DFT results

DFT-PBE predicts that a neutral Al vacancy in Ga5AlAs6 [R3] (48-atom cell) (remark: doubtful) has a net spin moment of the cell of 0.469 μB and a largest spin moment on one atom of 0.042 μB. DFT-r2SCAN predicts that the (11-20) surface of VMoN2 [P-6m2] (5.6 Å film) has a density of states within about 0.2 eV of the Fermi level of 0.609 states/eV per atom. DFT-r2SCAN gives Zr$_3$Ru$_3$VSi$_2$ [P-62m, no. 189] a formation energy of -0.8 eV per atom. DFT-PBEsol predicts that the (0 1 0) surface of marcasite-type iron diphosphide [Pnnm, no. 58] (film thickness 11.2 Å) (remark: doubtful) has a surface energy of 2.1 J/m². DFT (LDA) predicts that Janus PtSSe has a mean Fermi velocity of 4.043 10⁵ m/s. DFT-PBE gives Sc at the Zr position in ordered Zr$_{0.5}$Ti$_{0.5}$Si$_2$ [P2$_1$/m, no. 11] (1 of 4 replaced) a density of states within about 0.4 eV of the Fermi level of 0.251 states/eV per atom. DFT-PBEsol predicts that MnP-type ZrTe [Pnma] has a density of states within about 0.2 eV of the Fermi level of 0.418 states/eV per atom. LAK predicts that HfSi$_3$O$_8$ [Immm, no. 71] has a hole mass (harmonic mean over directions) of 1.583 m_e. DFT-PBE predicts that neutral antisite Si on the Ge sublattice (site 2 of 3) in ordered Ge$_{1.5}$Si$_{1.5}$N$_4$ [Cc, no. 9] (supercell of 28 atoms) has a computed widest gap near the Fermi level of 3.155 eV and a computed gap between filled and empty levels of 3.155 eV. DFT (LDA) predicts that the (0 1 0) surface of ordered Ga$_{0.75}$Al$_{0.25}$P$_{0.75}$As$_{0.25}$ [Cm, no. 8] (film thickness 5.9 Å) has an ionization energy of 5.6 eV. DFT-PBE predicts that a neutral S-site vacancy (next to 1 Sn and 2 Zr) in Zr$_2$TiSnS$_8$ [C2/m, no. 12] (supercell of 24 atoms) has a mean outward shift of the defect site's first shell of neighbours of 0.108 Å and a largest shift of a host atom of 0.453 Å. PET-OMat-S (machine-learned potential) gives a neutral Ti-site vacancy in TiPdGe [P31m, no. 157] (27 atoms per supercell, pure elements as reference) a formation energy of 2.0 eV. r2SCAN+D4 gives a free-standing 2D crystal of ordered In$_{0.75}$Ga$_{0.25}$Se [Pm, no. 6] (1 ML) (remark: doubtful) an electron affinity of 4.3 eV. WC gives a (100) slab of BaZn$_2$Sn$_2$ (approximately 7 Å thick, with Rb on the outermost Ba sites) a density of states within about 0.2 eV of the Fermi level of 0.495 states/eV per atom. When FePS3 (monoclinic layered, C2/m) is measured, the work function is 5.35 eV ((001) face, ARPES secondary electron cutoff). DFT-PBE predicts that a free-standing 2D crystal of FePS$_3$ (iron phosphorus trisulfide) [C2/m, no. 12] (1 ML) has a work function of 5.2 eV. DFT-r2SCAN predicts that ordered Sn$_{0.375}$Si$_{0.125}$Ge$_{0.5}$ [P-43m, no. 215] (remark: doubtful: the gap is so narrow that the bands may be crossed or inverted) has a computed band gap of 0.1 eV. DFT-r2SCAN predicts that the (1 1 0) surface of B1 indium nitride (film thickness 8.2 Å) has a work function of 4.5 eV. WC gives a sheet of MoSTe [R3m] (1 layer) (remark: doubtful) an electron affinity of 4.8 eV. DFT-HSE06 predicts that Br substituting for S (site 1 of 3) in a sheet of Pt4SeS7 (1 in 21) (remark: doubtful) has an ionization energy of 5.1 eV. r2SCAN+D3(BJ) predicts that a free-standing 2D crystal of TiSn$_2$S$_6$ [C2/m, no. 12] (1 ML) has a cleavage energy of 0.3 J/m². DFT-PBE gives RhCoAl2 [P4/mmm] a formation energy of -0.8 eV per atom. DFT-PBEsol gives a sheet of HfZrSe3Te [Pm] (1 layer) a work function of 5.0 eV. PBE0+D3(BJ)-ATM gives the (11-20) surface of AgGaNBr [R3m] (10.0 Å film) a computed smallest direct gap of 2.281 eV. HSE06@PBE predicts that a free-standing 2D crystal of ordered In$_{0.5}$Ga$_{0.5}$S$_{0.5}$Se$_{0.5}$ [R3m, no. 160] (1 ML) has a computed band gap of 2.2 eV.